First-principles data

PBEsol gives InFe3C [Pm-3m] a second-order elastic constant C44 of 90.84 GPa, a maximum local spin moment of 1.063 μ_B, a ν_H of 0.293, a longitudinal wave speed c_L in a polycrystal of 6.526 km/s, a transverse sound velocity v_t of the polycrystalline aggregate of 3.533 km/s and a Debye temperature (elastic) of 527.0 K.
LDA gives a neutral Mo vacancy (site 1 of 4) in Mo4SSe7 [P3m1] (36-atom cell) (remark: doubtful) a total spin moment m_s of the cell of 0.000 μ_B.
revTPSS gives Al2Mg [I4/mmm] a density of electronic states g(E) within roughly 0.4 eV on either side of the Fermi level of 0.415 states/eV per atom.
MS2 predicts that a sheet of Ge4H (with Cl for the outermost H) has an ionization potential of 6.13 eV.
LDA gives MoSeTe [C2/m] an electron band mass of 0.53 m0.
LAK predicts that a (11-20)-oriented surface of LuLaO3 [P3m1] (d_slab = 7.5 Å) (remark: doubtful: it includes the strain energy of another functional's geometry) has a surface energy of 1.14 J/m².
PBE+D3(BJ) gives a free-standing 2D crystal of SnSSe [Pmn21] (1L nanosheet) a hole conductivity effective mass (directional harmonic mean) of 0.495 m0.
LDA predicts that Cl substituting for S (site 2 of 2) in MoSeS [C2/m] (1 in 8) has an energy of substitution of 1.11 eV.
Measurements on IrMnSi (Pnma) find an ordered moment of 3.8 μB (for Mn, non-collinear cycloidal magnetic structure, neutron scattering). PBEsol gives IrMnSi [Pnma] a density of electronic states g(E) within roughly 0.4 eV on either side of the Fermi level of 0.595 states/eV per atom, a spin polarization around the Fermi energy of -18.93 % and a maximum local spin moment of 3.088 μ_B.
In the lab, CdTeMoO6 (P-421m) shows a volume of 14.07 Å³/atom (293 K, diffraction). PET-MAD-S 1.6+D3(BJ) (machine-learned potential) gives CdTeMoO6 [P-421m] a cell volume per atom of 13.8 A^3/atom.
r²SCAN gives a (001)-oriented surface of Mo6W [C2/m] (d_slab = 10.4 Å) (remark: doubtful: it includes the strain energy of another functional's geometry) a surface energy of 3.31 J/m².
EAM (force field) gives W2Mo5 [R-3m] a VRH shear modulus G of 133.0 GPa, a Hill-averaged Young's modulus of 347.1 GPa, a second-order elastic constant C11 of 469.3 GPa, a second-order elastic constant C12 of 205.8 GPa, a second-order elastic constant C13 of 212.2 GPa and a second-order elastic constant C33 of 464.6 GPa.
PBE+D3(BJ) gives a free-standing 2D crystal of Bi2Sb4Te9 [Cm] (number of layers: 2) (remark: doubtful) an ionization potential of 4.79 eV.
MACE-MPA-0 (machine-learned potential) gives Si4Ge3C [P-43m] a cell volume per atom of 18.4 A^3/atom.
LDA gives a neutral vacancy on the Al sublattice (site 1 of 2) in InAl2ScO6 [R3] (calculated in a cell of 40 atoms) a total spin moment m_s of the cell of 3 μ_B and a maximum local spin moment of 0.534 μ_B.
PBEsol predicts that WMoHf2O10 [Cm] has a mean nearest-neighbour (NN) distance of tungsten for a coordination number of 6 of 1.920 Å and a mean nearest-neighbour (NN) distance of molybdenum for a coordination number of 6 of 1.917 Å.
As measured, bulk Au (Fm-3m) has a band gap of 0 eV (a metal, no gap). r²SCAN+SOC predicts that a (110)-oriented surface of face-centered cubic Au (d_slab = 13.0 Å) has a computed band gap of 0.00 eV.
PBE predicts that CdI2-type HfS2 has a computed E_g^dir of 1.784 eV.
In experiments on Co (P63/mmc), the volume is 11.08 Å³/atom (diffraction). EAM (force field) predicts that alpha-Co has a cell volume per atom of 11.1 A^3/atom.
r²SCAN predicts that the (111) surface of NiSi2 [Fm-3m] (9.3 Å film) (remark: doubtful: it includes the strain energy of another functional's geometry) has a surface energy of 1.10 J/m².
LDA predicts that neutral H in an interstitial position in GeSb2Se2Te2 [R3m] (28 atoms per supercell, pure elements as reference) has a formation enthalpy of 0.60 eV.
HSE06@PBE gives a (100)-oriented surface of ordered In0.5Ga0.5S [Pmn21] (d_slab = 3.8 Å) a computed band gap of 1.92 eV.
PBEsol predicts that a (100)-oriented surface of TiZrSr2O6 [I4/m] (d_slab = 8.4 Å) has an ionization potential of 6.09 eV.
LDA predicts that a (100)-oriented surface of Bi2MnCa [P4/nmm] (d_slab = 9.1 Å) (remark: not the ground state) has a work function of 3.99 eV.